We ran GAM on the point defect Au(Cu) (next to 6 Al and 6 Cu) in AgCu₄Al₃ in P3m1, No. 156 (doped with 6.25% gold) and found that its density of states within about 0.4 eV of the Fermi energy is 0.285 states/eV per atom.

When MoCo3Si5 in P3m1 is calculated with MACE-MPA-0 (machine-learned potential), the bulk modulus B is 183 GPa.

When Zr₂MoN₃(100) in C2/m, No. 12 (17.1 Å thin film) is calculated with BEEF-vdW, the E_vac − E_F is 4.0 eV.

When Sc₈C₄Sb₂AsP in Imm2, No. 44 is calculated with PET-OMat-S (machine-learned potential), the V/N is 17 Å³ per atom.

When CoPt₂Cu₄(100) in Immm, No. 71 (5.3 Å thin film) is calculated with r²SCAN+rVV10, the density of states within about 0.2 eV of the Fermi energy is 0.441 states/eV per atom, the DOS spin polarization near E_F is -21.92 % and the highest spin magnetic moment among all atomic sites is 2.261 μB.

When the point defect V(Bi)⁰ in IrBiO₄ in P-1, No. 2 (36-atom supercell) is calculated with r2SCAN meta-GGA, the density of states within about 0.4 eV of the Fermi energy is 0.615 states/eV per atom.

We ran rVV10 on Pt₂SSe₃ in P2₁/m, No. 11 and found that its density of states within about 0.4 eV of the Fermi energy is 0.262 states/eV per atom.

We ran r2SCAN meta-GGA on Zr substituting for Hf in Hf2Fe3Al in P63/mmc (1 in 12) and found that its density of states within about 0.4 eV of the Fermi energy is 0.609 states/eV per atom, its DOS spin polarization near E_F is -11.97 %, its total magnetic moment per cell is 24.26 μB and its highest spin magnetic moment among all atomic sites is 2.122 μB.

We ran HSE06 hybrid DFT on Ir substituting for Sn in Sn2TiO4 in P42/mbc (1 in 8) and found that its calculated widest gap in the density of states around E_F is 1.767 eV, its calculated highest occupied to lowest unoccupied eigenvalue gap is 1.767 eV, its total magnetic moment per cell is 1 μB and its highest spin magnetic moment among all atomic sites is 0.580 μB. Measurements on undoped Sn2TiO4 (P42/mbc) find a band gap of 1.5 eV (powder, surface photovoltage spectroscopy).

When Ga₃P₂Sb in Cm, No. 8 is calculated with MACE-MPA-0 (machine-learned potential), the formation energy is -0.3 eV per atom.

We ran GGA-PBEsol on the point defect Baᵢ⁰ in cubic BaF₂ (24-atom cell, Ba-rich growth conditions) and found that its ΔE_f is 3.3 eV.

We ran PET-OMAD-S (machine-learned potential) on Ba₂GaSn₆ in Fm-3m, No. 225 and found that its formation energy is -0.4 eV per atom.

When the point defect Ti(Hf) (3-fold site) in Hf₄SeS in P-6m2, No. 187 (1 out of 16) is calculated with HSE06 hybrid DFT, the substitutional energy is 0.3 eV.

We ran GGA-PBEsol on the point defect V(Mg)⁰ in SrMg₄Ge₃ in P4/mmm, No. 123 (32-atom supercell) and found that its density of states within about 0.4 eV of the Fermi energy is 0.233 states/eV per atom.

When Ti3VMo4Pd4 in I4mm is calculated with HSE06 hybrid DFT, the density of states within about 0.4 eV of the Fermi energy is 0.441 states/eV per atom and the excess enthalpy over a mechanical mixture of P4/nmm VMoPd and P4/nmm TiMoPd is -6.287 meV per atom.

We ran MACE-MPA-0 (machine-learned potential) on Ba₂SnTe₃ in P-3m1, No. 164 and found that its Voigt–Reuss–Hill shear modulus is 18.38 GPa, its E_Hill is 46.05 GPa, its C11 is 54.04 GPa, its C12 is 15.11 GPa, its C13 is 22.98 GPa and its C33 is 49.52 GPa.

When AgHgSI in P2₁2₁2₁, No. 19 is calculated with GGA-PBEsol, the calculated energy band gap is 1.3 eV.

We ran r2SCAN meta-GGA on the point defect V(Pd)⁰ (next to 8 Pt and 4 Ru) in RuPt₄Pd₃ in I4/mmm, No. 139 (32-atom supercell) and found that its average nearest-neighbor outward relaxation at the defect site is -0.068 Å and its largest host-atom relaxation distance is 0.100 Å.

When the point defect Oᵢ⁰ in Ti₃CS in Cmcm, No. 63 (30-atom cell, chemical potentials of the pure elements) is calculated with HSE06 hybrid DFT (remark: doubtful: it includes the strain energy of another functional's geometry), the ΔE_f is -3.0 eV.

We ran r2SCAN meta-GGA on the point defect Hf(Ca) in CaZnIn₅ in P4/mmm, No. 123 (1 out of 4) and found that its lattice parameter a is 4.747 Å, its unit-cell parameter c is 7.548 Å, its average distance from the dopant site to its 14 nearest neighbors is 3.335 Å and its ΔV_atom/V_atom is -2.386 %.

When ZrRhPdAl in I-4m2, No. 119 is calculated with OFR2 (remark: doubtful: the average over energy may be far from the value at the Fermi level itself, and can even change the other way), the density of states within about 0.4 eV of the Fermi energy is 0.563 states/eV per atom.

When P substituting for N in VTi3C3N in R3m (1 in 4) is calculated with r2SCAN meta-GGA, the lattice parameter a is 3.053 Å, the unit-cell parameter c is 29.72 Å, the average distance from the dopant site to its 6 nearest neighbors is 2.309 Å and the ΔV_atom/V_atom is 3.742 %.

We ran r2SCAN meta-GGA on VCo₄Ga₃(100) in I4/mmm, No. 139 (8.0 Å thin film) (remark: doubtful) and found that its E_vac − E_F is 4.7 eV.

When the (001) surface of Sc3MnC3 in Cmcm (7.0 Å film) is calculated with r2SCAN meta-GGA, the density of states within about 0.2 eV of the Fermi energy is 0.520 states/eV per atom.

We ran HSE06@PBE on InAlPSb(11-20) in P3m1, No. 156 (6.4 Å thin film) and found that its ionization potential is 5.5 eV.

When the point defect Cu(Cd) in CdInGaO₄ in Cm, No. 8 (1 out of 4) is calculated with HSE06 hybrid DFT, the lattice parameter a is 10.81 Å, the unit-cell edge length b is 6.108 Å, the unit-cell parameter c is 6.261 Å, the average distance from the dopant site to its 6 nearest neighbors is 2.143 Å and the ΔV_atom/V_atom is -2.397 %.

When Cs2AgAuBr3Cl3 in Fmm2 is calculated with HSE06@PBE, the calculated energy band gap is 1.3 eV.

We ran r²SCANh on Li₂MgCd₃Sc₂Te₈ in C2, No. 5 (remark: doubtful: it includes the strain energy of another functional's geometry) and found that its excess enthalpy over a mechanical mixture of I-42m LiCd₂ScTe₄ and I-42m LiMg₂ScTe₄ is 0.188 meV per atom.

We ran vdW-DF2 on TiVO₄(110) in Pmma, No. 51 (7.9 Å thin film) and found that its magnetic moment is 0.2 μ_B/atom.

We ran HSEsol on BaMo₂F₈(010) in Immm, No. 71 (12.5 Å thin film) (remark: not the ground state) and found that its magnetic moment is 0.5 μ_B/atom.

When ScGe₂TaO₈ in I-4, No. 82 is calculated with HSE06 hybrid DFT, the calculated widest gap in the density of states around E_F is 5.279 eV and the calculated highest occupied to lowest unoccupied eigenvalue gap is 5.279 eV.

We ran r²SCAN+D3(BJ) on Ti substituting for Sn in Sn6SiO8 in I-4m2 (1 in 12) and found that its substitutional energy is -0.9 eV.